Computed values

When CdSiP2 (I-42d) is measured, the Debye temperature is 282 K (chalcopyrite).
Q: What does HSEsol give for chalcopyrite CdSiP$_2$?
A: The Debye temperature θ$_D$ is 401 K.

Q: What does AM05 give for BaMn2As2 (I4/mmm)?
A: The formation energy from the elements is -0.61 eV/atom.

Task: estimate the revPBE+D3 result for KYbSiS$_4$ (P2$_1$).
Answer: net magnetic moment μ 0.13 μB/atom

Measurements on PrScO3 (Pnma) find a band gap of 4.74 eV.
Q: What does rev-vdW-DF2 give for PrScO$_3$ (Pnma) (remark: 4f levels left out)?
A: The calculated direct gap E$_g$^dir is 4.31 eV.

Q: What does r2SCAN-L give for KAg$_2$SbS$_3$ (P$\bar{1}$)?
A: The lattice constant a is 6.799 angstrom, the cell length b is 9.480 angstrom, the c-axis length is 10.955 angstrom, the α is 91.05 deg, the lattice angle β is 93.17 deg and the unit-cell parameter γ is 90.31 deg.

Measurements on La2Ti2O7 (P21) find a = 7.81, b = 5.55, c = 13.02 Å (X-ray diffraction, on the paper's own axes).
Task: estimate the rVV10 result for monoclinic La$_2$Ti$_2$O$_7$.
Answer: lattice constant a 7.846 angstrom, cell length b 5.623 angstrom, c-axis length 13.204 angstrom and lattice angle β 98.59 deg

Q: What does PET-OMat (a learned potential that was trained on PBE), at its own relaxed structure and not DFT's give for hexagonal Pd$_2$Ge?
A: The average volume per atom is 15.4 A^3/atom.

In the lab, TiN (Fm-3m) shows a shear modulus of 210 GPa (polycrystal, 298 K), a Young's modulus of 350 GPa, a Poisson's ratio of 0.222 (ceramic, hot isostatically pressed at 180 MPa, about 99.3% dense, vibrating discs), a C11 of 631 GPa (cubic) and a C12 of 165 GPa (cubic).
Task: estimate the hybrid DFT (HSE06) result for rock-salt TiN (Fm-3m).
Answer: isotropic shear modulus 210 GPa, E$_{iso}$ 516 GPa, ν$_{iso}$ 0.227, stiffness matrix element C11 649 GPa, stiffness matrix element C12 147 GPa and stiffness matrix element C13 147 GPa

Task: estimate the optB86b-vdW result for layered Cs$_3$Sb$_2$I$_9$.
Answer: calculated direct gap E$_g$^dir 1.39 eV

In experiments on SnGeS3 (P21/c), the band gap is 2.23 eV.
Task: estimate the an optimally tuned hybrid with spin-orbit coupling result for SnGeS$_3$ (P2$_1$/c) (geometry: r2SCAN-rVV10).
Answer: calculated direct gap E$_g$^dir 2.61 eV

Task: estimate the r2SCANh result for CePO$_4$ (P2$_1$/c).
Answer: stiffness matrix element C33 190 GPa, stiffness matrix element C44 52.5 GPa and stiffness matrix element C66 48.1 GPa

Experiment gives Cu2ZnSiS4 (Pmn21) a smallest direct gap of 3.32 eV (wurtz-stannite, 300 K).
Q: What does DFT (PBE) give for wurtz-stannite Cu$_2$ZnSiS$_4$?
A: The calculated direct gap E$_g$^dir is 1.23 eV.